Calculated properties

- BSb, free-standing 2D crystal: HSE06@PBE computed bandgap 0.57 eV
- CsH2SbO4 (P2_1), -2.25% (001) biaxial strain, out-of-plane dimension fixed: HSE06@PBE computed bandgap 4.53 eV
- Ba2HfZrO6 (P4/mmm), under an applied pressure of 3 GPa: PBE0@PBE computed bandgap 5.92 eV
- ordered HfS0.5Se1.5 (P-3m1): LDA (VWN) (remark: doubtful: the gap is so narrow that the bands may be crossed or inverted) computed bandgap 0.13 eV; vs experiment: HfS0.5Se1.5 (alloy, P-3m1): band gap = 1.35 eV (300 K, optical absorption edge)
- Si4CSn3 (Pm), under an applied pressure of 2 GPa: LDA computed bandgap 0.00 eV
- Si3Ge2Sn (Imm2), -0.5% biaxial strain parallel to (001): HSE06@PBE computed bandgap 0.81 eV
- InGaO3 (Cm): PBE+D4 computed bandgap 1.25 eV; vs experiment: InGaO3 (β-Ga2O3 type, C2/m): band gap = 3.3 eV (approximate)
- Tl2SbBi (P4/mmm), lattice parameters set to In2SbBi values: PBE+D3(BJ) computed bandgap 0.00 eV